Compound, Method, Average volume per atom [A^3/atom], observed
rocksalt indium(II) telluride, r2SCAN+rVV10, 29.6, volume 29.22 Å³/atom (diffraction)